Calculated properties

formula; symmetry; case; method; remark; result; experiment
monoclinic CuF2; -; uniaxial [001] strain of -4.5%; DFT (PBE); "not the ground state; doubtful"; "mean density of states in a window of roughly ±0.2 eV centred on EF 0.187 states/eV per atom; spin polarization near the Fermi level -27.58 %; largest on-site spin moment 0.718 μ_B; E_strain 6.432 meV/atom; uniaxial stress σ (positive in tension) -3.699 GPa"; CuF2 (P21/c): ordered moment = 0.75 μB (for Cu, at 1.9 K, by neutron diffraction, on a powder)
rhombohedral B13Ge2; R-3m; -; DFT (PBE); without LO-TO splitting; highest optical phonon frequency at Γ 929 cm-1; -
cubic ZnAl; Fd-3m; -; DFT (PBEsol); -; "average Fermi velocity 13.38 10⁵ m/s; direction-averaged ωp 12.08 eV; mean ρ0 × λ over crystal directions 5.307 10⁻¹⁶ Ω m²"; -
marcasite RuP2; -; uniaxial [100] strain of +1%; DFT-LDA; -; min. optical phonon freq. at Γ (imag. as negative) 192.0 cm-1; -
tetragonal Ca2ScBiO6; P4/mmm; -; DFT (PBE); -; E_f -2.24 eV per atom; -
hexagonal BaZnGeSb2; P-6m2; -; DFT (PBEsol); -; E_f -0.27 eV per atom; -
trigonal Ga5AlP6; P3m1; +1% (0001) biaxial strain; DFT (PBE); -; theoretical direct gap Eg,dir 1.207 eV; -
rhombohedral Hf2CN; R-3m; +2% (11-20) biaxial strain; r2SCAN meta-GGA; -; mean atomic volume 12.3 Å³ per atom; -
monoclinic TaWCSi; C2/m; +2.4% (001) biaxial strain; MACE-MPA-0 (machine-learned potential); -; mean atomic volume 13.3 Å³ per atom; -
scrutinyite-type SnO2; -; -; DFT (PBEsol); -; E_f -1.76 eV per atom; SnO2 (tetragonal, P42/mnm): formation enthalpy = -580.7 kJ/mol (298 K)
α-quartz GeO2; P3121; -; DFT-LDA; -; mean atomic volume 12.9 Å³ per atom; volume = 13.54 Å³/atom (298 K, diffraction)
HfNbS4; P-4m2; -; DFT (PBEsol); -; mean density of states in a window of roughly ±0.2 eV centred on EF 0.747 states/eV per atom; -
monoclinic WMoTe4; Pm; +4.5% [010]/[001] shear strain; rVV10; -; "mean density of states in a window of roughly ±0.4 eV centred on EF 0.332 states/eV per atom; E_strain 3.359 meV/atom; τ 0.835 GPa"; -
tetragonal La2Co3AuSi4; P-4m2; -; DFT-LDA; -; E_f -0.72 eV per atom; -
rhombohedral LuAlO3; R3m; -; DFT (PBEsol); -; mean atomic volume 11.3 Å³ per atom; -
monoclinic CoNi3Si4; Pm; +4.5% [100]/[010] shear strain; GFN1-xTB (tight binding); -; "E_strain 4.740 meV/atom; τ 2.514 GPa"; -